{"compound": "Mg3WPd12", "space_group": "P4/mmm", "system": "at 3 GPa", "method": "DFT (PBEsol)", "volume [Å³ per atom]": 14.6}
{"compound": "CuFe8Pt", "space_group": "Cmmm", "method": "PET-OMat-S (machine-learned potential)", "volume [Å³ per atom]": 12.2}
{"compound": "SiO2", "space_group": "Fd-3m", "system": "+1.5% uniaxial strain along [111]", "expt.": "unstrained SiO2 (Fd-3m): volume 15.04 Å³/atom (diffraction)", "method": "r2SCAN meta-GGA", "volume [Å³ per atom]": 17.0}
{"compound": "trigonal YScAu2Si2", "space_group": "#156", "method": "MS-PBEl", "volume [Å³ per atom]": 19.0}
{"compound": "tetragonal Ti2RuNiBi2", "space_group": "#122", "system": "(001) in-plane biaxial strain of +1.6%", "method": "DFT (PBEsol)", "volume [Å³ per atom]": 19.3}
{"compound": "In2Ga3Al2Sb7", "space_group": "R3m", "method": "HSE06 hybrid DFT", "volume [Å³ per atom]": 30.8}
{"compound": "ZnTiN2", "space_group": "Pna21", "method": "DFT (PBEsol)", "volume [Å³ per atom]": 11.8}
{"compound": "cubic Rb2LiSbF6", "space_group": "#225", "method": "HSE06 hybrid DFT", "volume [Å³ per atom]": 16.3}
{"compound": "C6FI2N3O6", "space_group": "C2", "system": "at 0.5 GPa", "method": "HSE06+D3", "volume [Å³ per atom]": 16.0}
{"compound": "K2LiYb3S6", "space_group": "C2/m", "method": "HSE06 hybrid DFT", "volume [Å³ per atom]": 24.5}
{"compound": "Th4N2As2SO", "space_group": "C222", "method": "MACE-MPA-0 (machine-learned potential)", "volume [Å³ per atom]": 21.2}
{"compound": "monoclinic ordered ZrSi1.25Ge0.75", "space_group": "#8", "method": "PET-OMat-S (machine-learned potential)", "volume [Å³ per atom]": 17.5}
{"compound": "rhombohedral nickel titanate", "space_group": "#155", "system": "R32 ordering, 88% unlike pairs", "expt.": "NiTiO3 (R-3): volume 10.11 Å³/atom (diffraction)", "method": "r2SCAN meta-GGA", "remark": "not the ground state", "volume [Å³ per atom]": 10.0}
{"compound": "tetragonal Ca5Ga4Sn", "space_group": "#123", "method": "PET-OMat-S (machine-learned potential)", "remark": "doubtful: it relaxed to a cell whose proportions differ from the given one's by over 8%", "volume [Å³ per atom]": 25.6}
{"compound": "tetragonal Au3Mg", "space_group": "#139", "system": "-1% strain applied along the [001] axis", "expt.": "unstrained Au3Mg (Cmcm): volume 16.92 Å³/atom (diffraction)", "method": "r2SCAN meta-GGA", "volume [Å³ per atom]": 17.3}
{"compound": "monoclinic Ca5MgTe5S", "space_group": "#8", "method": "DFT (PBEsol)", "volume [Å³ per atom]": 28.9}